1. RhLaGe₂ (131) surface [Cmcm]: r2SCAN+rVV10 work function 3.8 eV
2. AuScSi (101̄3) surface [P6̄m2]: r2SCAN surface energy 1.5 J/m2
3. inverse perovskite PbBa₃O (110) surface: r2SCAN+rVV10 surface energy 0.6 J/m2
4. PdLu₈Na₇S₁₆ [C2/m]: HSE06 largest atomic moment 0.73 μB, magnetisation 0.02 T, lead of parallel spins over the best other order 0.0 meV per magnetic atom
5. beta-Li3PO4 [Pmn21]: r2SCAN volume 10 Å³/atom; vs observed: volume 9.72 Å³/atom (diffraction)
6. tetragonal Mo2B [I4/mcm], (001) surface: r2SCAN+rVV10 surface energy 3.4 J/m2
7. ditungsten boride [I4/mcm]: r2SCAN+rVV10 volume 12 Å³/atom; vs observed: volume 12.26 Å³/atom (diffraction)
8. LiNi2Si [Fm-3m], (110) surface, no spin: r2SCAN work function 4.0 eV
9. Ga27BiAs26 [F-43m]: PBEsol density 5.41 g/cm³
10. AlBaSiH [P3m1]: r2SCAN+rVV10 volume 21 Å³/atom
11. nickel: r2SCAN+rVV10 shear modulus 113 GPa, Young's modulus 290 GPa; vs observed: shear modulus 80 GPa, Young's modulus 200 GPa (fcc, 298 K)
12. Ga₂₇GeAs₂₆ [F4̄3m]: r2SCAN volume 23 Å³/atom